Simulation summary

We ran GLLB-SC on a sheet of ordered W$_{0.5}$Mo$_{0.5}$S$_{2}$ and found that its electron effective mass is 0.37 m₀.
We ran PET-OMat-S (machine-learned potential) on marcasite FeTe2 (space group Pnnm) and found that its mean atomic volume is 21 A^3/atom. In experiments on FeTe2 (Pnnm), the volume is 21.44 Å³/atom (diffraction).